1. DyNiSb [F-43m]: r2SCANh mean atomic volume 20.8 Å^3/atom; vs measured: volume = 20.92 Å³/atom (diffraction)
2. Li2MoO3(TeO3) [P21/c]: PBE+U mean atomic volume 12.7 Å^3/atom; vs measured: volume = 12.17 Å³/atom (293 K, diffraction)
3. zinc-blende cadmium sulfide: rVV10 elastic modulus C$_{33}$ 66.4 GPa, elastic modulus C$_{44}$ 22.8 GPa, elastic modulus C$_{66}$ 22.8 GPa
4. α-titanium: revPBE elastic modulus C$_{33}$ 182 GPa, elastic modulus C$_{44}$ 45.1 GPa, elastic modulus C$_{66}$ 47.4 GPa; vs measured: C33 = 181 GPa (α (hcp), single crystal, 298 K), C44 = 46.7 GPa (single crystal, 300 K), C66 = 35.2 GPa (single crystal)
5. rock-salt sodium fluoride, using r2SCAN+D4 cell and atomic positions: DFT-r2SCAN (remark: of the electrons alone, at long wavelengths) optical refractive index 1.35, birefringence δ 0.000; vs measured: refractive index = 1.327 (298 K)
6. hexagonal barium manganite [P6$_3$mc, No. 186]: r2SCANh mean atomic volume 13.6 Å^3/atom; vs measured: BaMnO3 (P63/mmc): volume = 13.03 Å³/atom (diffraction)
7. Yb2Ti2O7 [Fd-3m]: vdW-DF-cx spin magnetic moment of Yb 0.77 μB; vs measured: ordered moment = 0.87 μB (for Yb, neutron powder diffraction)
8. orthorhombic titanium(III) oxychloride [Pmmn, No. 59]: DFT-PBE formation energy -2.33 eV/atom; vs measured: formation enthalpy = -180 kcal/mol (298 K)
9. α-tungsten hexachloride: BLYP (remark: it relaxed far from the starting structure) mean atomic volume 137.5 Å^3/atom; vs measured: volume = 25.50 Å³/atom (diffraction)
10. Ba2ZnV2O8 [P21/c]: r2SCAN+D3 formation energy -2.85 eV/atom
11. cotunnite-type PbBr2 [Pnma]: DFT-PBEsol formation energy -0.88 eV/atom; vs measured: formation enthalpy = -65.58 kcal/mol, or -0.9479 eV/atom
12. orthorhombic rubidium graphite [Fddd, No. 70]: RPBE unit-cell edge length a 4.995 angstrom, b 8.656 angstrom, lattice constant c 23.788 angstrom; vs measured: a = 4.94, c = 22.73 Å (KC8 type, on the paper's own axes)
13. orthorhombic LiMgVO$_4$ [Cmcm, No. 63]: r2SCANh mean atomic volume 10.6 Å^3/atom; vs measured: volume = 10.80 Å³/atom (293 K, diffraction)
14. monoclinic lithium trihydrogen selenite [Pc, No. 7]: HSEsol mean atomic volume 10.5 Å^3/atom; vs measured: volume = 10.82 Å³/atom (diffraction)
15. cadmium chromium selenide spinel: RPBE mean atomic volume 23.7 Å^3/atom; vs measured: volume = 22.07 Å³/atom (diffraction)
16. monoclinic K$_3$CdB$_5$O$_{10}$ [P2$_1$/c, No. 14]: LAK calculated smallest direct band-gap energy E$_g$,dir 4.35 eV
17. monoclinic CsBa$_2$SnS$_4$Cl [P2$_1$/c, No. 14]: PBE0 formation energy -1.74 eV/atom
18. Na2CdGe2Se6 [Cc]: DFT-HSE06 calculated smallest direct band-gap energy E$_g$,dir 2.48 eV
19. rutile MgF2 [P42/mnm]: vdW-DF2 (remark: without LO-TO splitting) top zone-centre optical mode 495 1/cm; vs measured: highest zone-centre phonon = 511.2 cm⁻¹ (rutile, single crystal, 300 K, Raman spectroscopy)
20. goslarite (ZnSO$_4$·7H$_2$O): DFT-r2SCAN unit-cell edge length a 6.714 angstrom, b 11.807 angstrom, lattice constant c 11.978 angstrom
21. Mn3Sn [P63/mmc]: BLYP effective isotropic shear modulus μ 38.8 GPa, E (polycrystalline average) 101 GPa, polycrystalline Poisson's ratio ν 0.296, elastic modulus C$_{11}$ 131 GPa, elastic modulus C$_{12}$ 64.2 GPa, elastic modulus C$_{13}$ 53.9 GPa; vs measured: C13 = 18.1 GPa (hexagonal kagome, antiferromagnetic, single crystal, 300 K, resonant ultrasound spectroscopy)
22. half-Heusler TiPtSn: HSE06, corrected for spin-orbit coupling calculated smallest direct band-gap energy E$_g$,dir 2.08 eV
23. RbCuZrSe3 [Cmcm]: RPBE unit-cell edge length a 3.979 angstrom, b 16.066 angstrom, lattice constant c 10.371 angstrom; vs measured: a = 3.895 Å (single crystal, 293 K, single-crystal X-ray diffraction, on the paper's own axes)
24. tetragonal copper(I) azide [I4$_1$/a, No. 88]: DFT (LDA) (remark: of the electrons alone, at long wavelengths) optical refractive index 2.98, birefringence δ 1.05
25. orthorhombic gadolinium orthoferrite [Pnma, No. 62]: vdW-DF2 spin magnetic moment of Gd 6.80 μB, spin magnetic moment of Fe 2.43 μB
26. hexagonal potassium nonahydridorhenate [P$\bar{6}$2m, No. 189], r²SCAN-relaxed geometry: r2SCAN with independent particles and HSE06's gap, where absorption reaches 1 per μm (remark: by direct transitions alone, 0.09 eV above the indirect gap) calculated E$_g$ (optical) 6.54 eV
27. chloropyromorphite (lead chlorophosphate): r2SCAN+rVV10, corrected for spin-orbit coupling formation energy -2.00 eV/atom
28. AlB2-type lutetium diboride [P6/mmm, No. 191]: vdW-DF2 formation energy -0.55 eV/atom
29. monoclinic Bi$_2$Hg$_3$S$_2$Cl$_8$ [C2/m, No. 12]: BEEF-vdW unit-cell edge length a 13.351 angstrom, b 7.624 angstrom, lattice constant c 9.638 angstrom, unit-cell angle β 116.13 degrees; vs measured: a = 12.938, b = 7.383, c = 9.261 Å (on the paper's own axes)
30. pyrochlore yttrium dititanate [Fd$\bar{3}$m, No. 227]: revPBE+D3 (remark: without LO-TO splitting) top zone-centre optical mode 772 1/cm
31. monoclinic Tl$_2$TeI$_6$ [P2$_1$/c, No. 14], structure relaxed with r2SCAN+rVV10: GLLB-SC calculated smallest direct band-gap energy E$_g$,dir 2.55 eV; vs measured: optical gap = 1.47 eV (optical)
32. Cr [Im-3m]: DFT-r2SCAN compression modulus 106 GPa; vs measured: bulk modulus = 160.1 GPa (293 K)